Calculated properties

| formula | space group | system | experiment | theory | remark | result |
|---|---|---|---|---|---|---|
| PdNiCuIn₂ | P3m1, trigonal | - | - | r2SCAN | - | formation energy -0.18 eV/atom |
| Ca₃CuN₂O (110) surface | P4/mmm, tetragonal | 7.4 Å thick | - | r²SCAN+rVV10 | - | DOS within ~0.2 eV of EF 0.603 states/eV per atom |
| Ag2Zn3Ga2 | C2/m | (001) surface, 13.0 Å film | - | GAM | - | vacuum work function 4.22 eV |
| Ga3Al2As5 | I-4m2 | (100) surface, 8.0 Å film | - | HSE06 | - | electron affinity 3.85 eV |
| Ir₃Zn₇ | C2/m, monoclinic | - | - | MACE-MPA-0 (machine-learned potential) | without LO-TO splitting | highest optical phonon frequency at Γ 214 cm-1 |
| Pd₁₂CuSb₃ | P4/mmm, tetragonal | neutral antimony vacancy (VSb) (site 1 of 2), pure-element reservoirs, 32-atom supercell | - | BEEF-vdW | doubtful: it includes the strain energy of another functional's geometry | defect formation energy 2.19 eV |
| A-type Ho₂O₃ (0001) surface | - | 11.5 Å thick | - | PBEsol | not the ground state | magnetization M 1.60 μB per atom |
| CdSnGe₂O₆ | C2/c, monoclinic | - | - | PBEsol | - | minimum nearest-neighbour distance 1.724 angstrom |
| CsBH₄ | - | (001) slab, ca. 14 Å thick, in the ordered crystal's own setting, outermost H sites occupied by Br | - | HISS | doubtful: this k-mesh is coarse for a metal | vacuum work function 2.61 eV |
| RhTeCl | C2/m, monoclinic | nanosheet, layer count 3 | bulk RhTeCl (C2/m): band gap = 0.7 eV (295 K, transmission EELS excitation onset) | HSE06+D3(BJ) | - | computed Eg^dir 1.846 eV; hole effective mass mh* harmonically averaged over directions 2.006 m0 |
| PdAuSb₂ (101̄0) surface | P3̄m1, trigonal | 3.7 Å thick | - | MS-B86bl | doubtful: it includes the strain energy of another functional's geometry | surface formation energy 0.38 J/m^2 |
| ScPdCu₂Ni₂ | Imm2, orthorhombic | - | - | N12-SX | - | computed band-gap energy 0.00 eV |